Calculated properties

* MnCu5 in Cmmm, no. 65, keeping the MnNi5 lattice: PBEsol mean density of states in a window of roughly ±0.2 eV centred on E_F 0.458 states/eV per atom, degree of spin polarisation around E_F -47.32 %, largest on-site spin moment 3.300 μB
* SrCd2YTe4 in P2/m: MACE-MPA-0 (machine-learned potential) bulk modulus B 35 GPa
* Na2MnSnO4 in P2/m, no. 10, spins antiparallel between neighbouring (010) planes: PBEsol volume 11.9 A^3/atom
* YTaN2O in Fmmm, no. 69, keeping the LaTaN2O lattice: r2SCAN harmonic mean of the directional hole effective masses 0.403 mₑ
* Mo3Ir2Ni in P-6m2, no. 187: PBEsol min. optical phonon freq. at Γ (imag. as negative) 63.70 1/cm
* SrBi2O4 in C2/m, no. 12: DSH theoretical E_g 4.93 eV
* VO in P4/nmm: RPA@r2SCAN formation energy per atom -1.81 eV atom⁻¹; vs measured: VO (Fm-3m): formation enthalpy = -426.8 kJ/mol (298 K)
* beta-quartz SiO2, +2.4% strain along [0001], no Poisson relaxation: Vashishta (force field) E_strained − E_unstrained 1.833 meV atom⁻¹, uniaxial tensile stress (negative in compression) 1.709 GPa
* trigonal BaSi2 in P-3m1, +1.6% uniaxial strain along [11-20]: vdW-DF3-opt1 mean density of states in a window of roughly ±0.2 eV centred on E_F 0.330 states/eV per atom, avg. Fermi velocity v_F 5.600 10⁵ m/s
* AlNbO4 in P2_12_12, no. 18: HSE06 theoretical E_g 3.79 eV
* CrMnSe4 in C2/m, no. 12: r2SCAN net magnetization 0.88 μ_B/atom
* Ta6FeP2 in P-62m, no. 189, +1.12% shear deformation between [1-100] and [11-20]: HSE12s+SOC theoretical E_g 0.00 eV
* ordered GeS0.25Se0.75 in Cmmm, no. 65: PET-OMat-S (machine-learned potential) volume 22.1 A^3/atom
* WRu4 in I4/m: r2SCAN+rVV10 volume 13.9 A^3/atom
* Si5C3 in P-4m2, at 3 GPa: N12 (remark: doubtful) mean density of states in a window of roughly ±0.2 eV centred on E_F 0.262 states/eV per atom
* PbO in Pmn2_1, no. 31: r2SCAN+SOC theoretical E_g 1.90 eV; vs measured: PbO (phase not stated): band gap = 1.9 eV (298 K)
* SiSn in P63mc: MACE-MPA-0 (machine-learned potential) elastic stiffness coefficient c44 24.08 GPa, ν_H 0.330, empirical-model Hv 3.968 GPa, longitudinal sound velocity v_l (polycrystalline) 4.820 km s⁻¹, shear sound speed (polycrystalline) 2.427 km s⁻¹, elastic-constant Debye temperature T_D 269.0 K
* W3S2Se2Te2 in P3m1, no. 156, ordered, space group P3m1, 4% unlike pairs: LAK (remark: doubtful: it includes the strain energy of another functional's geometry) energy measured from that of the P3m1 ordering with an unlike-pair fraction of 0% -3.201 meV atom⁻¹
* LuFeZn4 in F-43m, no. 216: HSE06 formation energy per atom -0.08 eV atom⁻¹
* In3GeBi in P2_1/m, no. 11: PBEsol average nearest-neighbor distance at the 12-coordinate Ge site 3.223 Å
* ZnAl4As4S in R3m, no. 160: PBEsol min. optical phonon freq. at Γ (imag. as negative) 49.49 1/cm, mean high-frequency relative permittivity 8.849, static refractive index n(0) averaged over directions 2.975
* ordered ScSe0.2S0.8 in R-3m, no. 166: HSE06 volume 18.0 A^3/atom
* Sc5PdGa4 in P4/mmm, no. 123: HSE06 mean density of states in a window of roughly ±0.2 eV centred on E_F 0.300 states/eV per atom, shear modulus (VRH average) 37.74 GPa, Young's modulus (Voigt–Reuss–Hill average) 98.87 GPa, elastic stiffness coefficient c11 107.0 GPa, elastic stiffness coefficient c12 83.17 GPa, elastic stiffness coefficient c13 73.00 GPa
* Ni2CuSn in P4/mmm, no. 123: PBEsol volume 12.8 A^3/atom; vs measured: Ni2CuSn (Fm-3m): volume = 13.05 Å³/atom (diffraction)
* In2Ga5As6Sb in R3m: PET-OMat-S (machine-learned potential) bulk modulus B 52 GPa
* ScTa2Ga4 in I4/mmm, no. 139: MACE-MPA-0 (machine-learned potential) shear modulus (VRH average) 60.12 GPa, Young's modulus (Voigt–Reuss–Hill average) 155.1 GPa, elastic stiffness coefficient c11 186.0 GPa, elastic stiffness coefficient c12 106.1 GPa, elastic stiffness coefficient c13 76.41 GPa, elastic stiffness coefficient c33 219.6 GPa
* Nb2S3Te, sheet, -1.6% uniaxial strain along a shortest lattice vector: mBEEF (remark: doubtful) work function 6.10 eV
* YAlN2 in C2/m, no. 12: PBEsol min. optical phonon freq. at Γ (imag. as negative) -243.6 1/cm, mean high-frequency relative permittivity 8.165, static refractive index n(0) averaged over directions 2.857
* Au4MnTe4 in I-42m: r2SCAN length of lattice vector a 6.219 Å, cell length c 12.83 Å, mass density 9.056 g/cm3, average distance from each atom to its closest neighbor 2.685 Å
* Nb3VSe10 in Pm, no. 6: HSE03 theoretical E_g^dir 0.232 eV
* Pu2Pt2Sn in P4/mbm, no. 127: HSE06 theoretical E_g 0.00 eV
* KCaBi in P4/nmm, no. 129: WC formation energy per atom -0.73 eV atom⁻¹